Formula; Space group; System; Functional; Remark; Net magnetic moment [μB per atom]; expt.
MnPtO4; I4_1md, tetragonal; -; HSE; not the ground state; 0.50; -
V4S5Te3; P3m1, trigonal; -; BEEF-vdW; -; 0.33; -
Co6In2CN; Fm-3m, cubic; -; AM05; -; 0.41; -
TiHf4; R-3m, rhombohedral; -; PBEsol+SOC; doubtful; 0.00; -
Ti2FeIr2PdAl2; P-4m2, tetragonal; +2% biaxial strain parallel to (001); r2SCAN+SOC; -; 0.10; -
CoRu2Cu; P4/mmm, tetragonal; -; GGA-PBEsol; -; 0.17; -
Gd3Sc3TeO12; R3; -; SOGGA11; doubtful: it relaxed to a cell whose proportions differ from the given one's by over 8%; 1.11; -
MnHg3Se4; P-42m, tetragonal; -; HISS; -; 0.00; -
CoC2N2SeS; Cm, monoclinic; -; r²SCAN; -; 0.43; -
Ba2LaRuO6; P-1; +1% biaxial strain in the (100) plane, other dimensions held; vdW-DF-C09; not the ground state; 0.30; -
Mn3AgAs; P-4m2, tetragonal; -; DFT-LDA; -; 0.00; -
CsNdO2; R-3m, rhombohedral; -; GGA-PBEsol; -; 0.75; -
Co3Ag2Cu; C2/m, monoclinic; same cell size and shape as Co3Ag2Al; GGA-PBEsol; -; 0.84; -
CdMnS2; Pmm2, orthorhombic; -; PBE0; not the ground state; 1.25; -
MnHgSeTe; Cm, monoclinic; -; WC; -; 0.00; -
VFeCoGa; F-43m, cubic; +0.8% biaxial strain parallel to (001); DFT-LDA; -; 0.22; -
TaIrCoNi; I-4m2, tetragonal; same cell size and shape as TaIrPtNi; r²SCAN; -; 0.44; -
Ba2IrNiO6; Fm-3m, cubic; (001) biaxial strain, ε∥ = +3%, ε⊥ = 0; DFT-LDA; -; 0.43; -
PtRhCu2; Fm-3m; -; TM; -; 0.31; -
Mo3Co; Pm-3n; -; r2SCAN+rVV10; -; 0.54; -
YRuO3; Pnma; -; AM05; -; 0.18; -
Hf2VS2Se4; P3m1, trigonal; same cell size and shape as Hf2ZrS2Se4; PBEsol+SOC; -; 0.12; -
Ba2RuAlO6; Fm-3m, cubic; [110], [001] shear strain component = +4.5%; v2-sregTM; not the ground state; 0.30; -
NiWO4; P2/c; -1% biaxial strain in the (001) plane; TASK; not the ground state; 0.33; -
RbCoF6; R-3m, rhombohedral; same cell size and shape as RbIrF6; HSE; -; 0.25; -
Ti2V3CN4; P-6m2, hexagonal; same cell size and shape as Ti2Nb3CN4; r²SCAN; -; 0.14; -
FeIn; Cmmm, orthorhombic; -; r2SCAN+rVV10; -; 1.21; -
ilmenite-type MnNiO3; -; -2% biaxial strain parallel to (0001); vdW-DF-cx; -; 0.20; unstrained MnNiO3 (R-3): saturation moment per atom 0.152 μB (0 K)
MnPtF6; R-3, rhombohedral; -; r²SCAN; -; 0.00; -
Heusler Co2MnGa; Fm-3m, cubic; +1.6% uniaxial strain parallel to [110]; optB86b-vdW; -; 1.02; unstrained Co2MnGa (L21 full Heusler (Cu2MnAl type), Fm-3m): saturation moment per atom 1.012 μB (magnetometry)
Nb2VAu9; P-3m1, trigonal; -; HSE; -; 0.78; -
Zn5NiO6; C2/m, monoclinic; [100], [010] shear strain component = +3%; r²SCAN; -; 0.17; -